First-principles data

At the SevenNet-0 (machine-learned potential) level, Fe2PtNi in Pmmm shows an enthalpy of formation of -0.07 eV atom⁻¹.
Measurements on unstrained MnP (Pnma) find a saturation moment per atom of 0.65 μB (saturation moment per Mn atom). According to PBE, the manganese phosphide MnP in P6₃/mmc (on the lattice of MnAs) has a magnetic moment of 1.36 μB per atom.
Experimentally, La2CuO4 (Cmce) has a volume of 13.58 Å³/atom (diffraction). According to PET-OMat-S (machine-learned potential), T′-phase La₂CuO₄ has a volume per atom of 14.6 Å³ per atom.
According to PBEsol, the hafnium zirconium nitride Hf₄ZrN₅ in I4/m (-0.8% biaxial strain in the (001) plane) has a volume per atom of 11.3 Å³ per atom.
According to PBEsol, Mg2CoRhNi4C2 in I4/mmm has a volume per atom of 11.0 Å³ per atom.
According to vdW-DF, TaMo3S8 in Imm2 (+0.5% uniaxial strain along [001]) (remark: doubtful) has a near-Fermi-level density of states (DOS, window half-width ≈ 0.4 eV) of 0.240 states/eV per atom.
At the GFN1-xTB (tight binding) level, In₆As₅N in P31m (+1.2% biaxial strain in the (0001) plane) shows a total energy per atom referenced to zero strain of 2.028 meV atom⁻¹ and an average in-plane normal stress (+ tensile, − compressive) of 1.063 GPa.
At the PBEsol level, hexagonal ReB₂ (+2% uniaxial strain along [1-100]) shows an average transverse strain of -0.331 %.